DFT results

Formula; Space group; System; Theory; Remark; Calculated band gap [eV]; expt.
SrCu4Sb2; R-3m; on the lattice of SrCu4As2; r2SCAN meta-GGA; -; 0.00; -
Sr2Cr3As2O2; I-4m2; -; HSEsol; -; 0.00; -
SrCaSn2TeS3; Pm; -; vdW-DF2; doubtful: the cells may differ in a second way, such as a distortion that only some of them made, so their differences needn't come from the stated change; 1.15; -
FeAuF6; R-3; -; GW (G0W0 from HSE06); -; 4.08; -
Hf2Mo2C3; I4/mmm; -; AM05; -; 0.00; -
NbTiB4; P6/mmm; on the lattice of ZrTiB4; r2SCAN meta-GGA; -; 0.00; -
Na2AsF5; I4mm; -; GW (G0W0 from LDA); -; 8.35; -
Zn5S2Se2Te; R3m; -; HSE06 hybrid DFT; -; 1.24; -
InGaAl4P6; P3m1; -; DFT-LDA; -; 1.07; -
GaNbO4 (gallium niobate); F-43m; -; DD-RSH-CAM; -; 9.34; -
MgCdZnO3; P63mc; -; r²SCAN+rVV10; -; 0.99; -
epsilon-Cu3Sn; Pmmn; -0.8% biaxial strain in the (001) plane; LDA (VWN); -; 0.00; unstrained Cu3Sn (Cmcm): band gap = 0 eV (metallic, no gap)
SnHf2SiO8; Immm; -; DFT (PBEsol); -; 2.04; -
Ba2MgB2O6; R-3m; -; HSE06 hybrid DFT; -; 6.61; -
SnMo3S2Se6; P3m1; -; HSE06+D3(BJ); -; 0.00; -
TiMo2; Cmmm; -; r2SCAN meta-GGA; -; 0.00; -
LaBiO2Se; I4mm; -; HSE06 hybrid DFT; -; 2.23; -
CsLiSnBr4Cl2; C2; -3% biaxial strain in the (001) plane; optB88-vdW; -; 2.15; -
Sc6YInO12; R-3; -; HSEsol; -; 5.84; -
WTiSi3C5; P3m1; -; BLYP+SOC; -; 0.00; -
Cu2RhAl3; Cmmm; -; HSE06 hybrid DFT; -; 0.00; -
CdMg3S3Se; R3m; -; revM06; -; 4.71; -
ZrRh2Cu; Fm-3m; on the lattice of NbRh2Cu; HISS+SOC; -; 0.00; -
Cd4Mg2Se3STe2; C2; -; PBEsol+D3(BJ); -; 0.82; -